Calculations on a (110) slab of orthorhombic ZrIrAu intermetallic [Cmcm, no. 63] with DFT (r2SCAN) yield a work function φ of 4.40 eV. With DFT (r2SCAN), we obtain for a (010) slab of orthorhombic Pd11Au2Hg2InSb2 [Cmmm, no. 65] a work function φ of 4.52 eV. With DFT (r2SCAN), we obtain for a (101) slab of orthorhombic HfSiAs [Pnma, no. 62] a work function φ of 4.26 eV. Calculations on a (510) slab of orthorhombic lithium titanium tantalum nitride (LiTiTa3N5) [Cmcm, no. 63] with DFT (r2SCAN) yield a work function φ of 3.74 eV. With DFT (r2SCAN), we obtain for a (010) slab of orthorhombic molybdenum nickel carbide (Mo3Ni11C2) [Cmmm, no. 65] (non-spin-polarized) a work function φ of 5.21 eV. With DFT (r2SCAN), we obtain for a (311) slab of cubic Sc2CoRu intermetallic [Fm-3m, no. 225] a work function φ of 3.45 eV. As measured, VN (Fm-3m) has a work function of 2.75 eV (thermionic emission). Calculations on a (20-23) slab of hexagonal vanadium nitride (VN) [P63/mmc, no. 194] with DFT (r2SCAN) yield a work function φ of 3.96 eV. Measurements on UN (Fm-3m) find a work function of 3.1 eV (thermionic emission). Calculations on a (01-15) slab of rhombohedral uranium nitride (UN) [R-3m, no. 166] with r2SCAN+rVV10 yield a work function φ of 2.64 eV. With DFT (r2SCAN), we obtain for a (0001) slab of hexagonal zirconium titanium silicide (Zr3Ti2Si3) [P63/mcm, no. 193] a work function φ of 3.47 eV. As measured, La (P63/mmc) has a work function of 3.5 eV (photoelectric measurement). With DFT (r2SCAN), we obtain for a (10-11) slab of alpha-La a work function φ of 3.00 eV. With r2SCAN+rVV10, we obtain for a (10-11) slab of rhombohedral Pd3Pb3Bi4 intermetallic [R-3, no. 148] a work function φ of 4.19 eV. Experiment gives W2C (phase not stated) a work function of 4.58 eV (thermionic emission). With DFT (r2SCAN), we obtain for the (210) surface of W2C [Pnnm] a work function φ of 4.70 eV. With DFT (r2SCAN), we obtain for a (100) slab of orthorhombic manganese cobalt silicide (MnCo2Si3) [Cmmm, no. 65] a work function φ of 4.76 eV. Calculations on a (01-14) slab of trigonal Pd3Au3Zn2Al4 intermetallic [P-3m1, no. 164] with DFT (r2SCAN) yield a work function φ of 4.77 eV. With DFT (r2SCAN), we obtain for a (310) slab of tetragonal yttrium iridium germanide (Y5Ir4Ge10) [P4/mbm, no. 127] a work function φ of 4.54 eV. With DFT (r2SCAN), we obtain for a (100) slab of orthorhombic Er2Pt9Ga3 intermetallic [Cmcm, no. 63] a work function φ of 4.53 eV. Calculations on a (100) slab of orthorhombic RhPbBi intermetallic [Fmmm, no. 69] with DFT (r2SCAN) yield a work function φ of 3.91 eV. With DFT (r2SCAN), we obtain for the (001) surface of Sc6Ni5 [Immm] (no spin) a work function φ of 3.07 eV. Calculations on a (001) slab of triclinic SnNb2SeS4 [P-1, no. 2] with r2SCAN+rVV10 yield a work function φ of 6.14 eV. Calculations on the (111) surface of La2NiP [Cmcm] (no spin) with DFT-LDA yield a work function φ of 3.25 eV. With DFT (r2SCAN), we obtain for the (310) surface of Ni4SnSb12 [Im-3] (no spin) a work function φ of 4.45 eV. Calculations on a (211) slab of tetragonal MgFe2Ir4Be intermetallic [I41/amd, no. 141] with DFT (r2SCAN) yield a work function φ of 4.49 eV. Calculations on a (013) slab of eta-Ta2N3 [Pnma, no. 62] with DFT (r2SCAN) yield a work function φ of 4.23 eV. Experiment gives Fe (γ, Fm-3m) a work function of 4.31 eV (thermionic). Calculations on a (100) slab of fcc Fe [Fm-3m, no. 225] with DFT (r2SCAN) yield a work function φ of 4.55 eV. Calculations on a (210) slab of orthorhombic zirconium zinc germanide (ZrZnGe) [Pnma, no. 62] with DFT (r2SCAN) yield a work function φ of 4.23 eV. With r2SCAN+rVV10, we obtain for a (01-13) slab of trigonal zirconium carbide (Zr3C) [P-3m1, no. 164] a work function φ of 3.52 eV. With DFT (r2SCAN), we obtain for the (211) surface of Ca4MgSn3 [I4/mcm] (another cut) a work function φ of 3.16 eV. Calculations on a (001) slab of tetragonal CoZn3 intermetallic [I4/mmm, no. 139] with r2SCAN+rVV10 yield a work function φ of 4.14 eV. Calculations on a (01-12) slab of trigonal Ir3Be2Al intermetallic [P-3m1, no. 164] with DFT (r2SCAN) yield a work function φ of 5.05 eV. Calculations on the (001) surface of Ba2La2GeSe3 [Pmma] with r2SCAN+rVV10 yield a work function φ of 2.17 eV. Calculations on a (11-22) slab of hexagonal Zr3V2Si3C [P63/mcm, no. 193] with DFT (PBEsol) yield a work function φ of 3.76 eV. With DFT (r2SCAN), we obtain for a (110) slab of orthorhombic platinum antimonide (Pt2Sb) [Pnma, no. 62] a work function φ of 4.60 eV.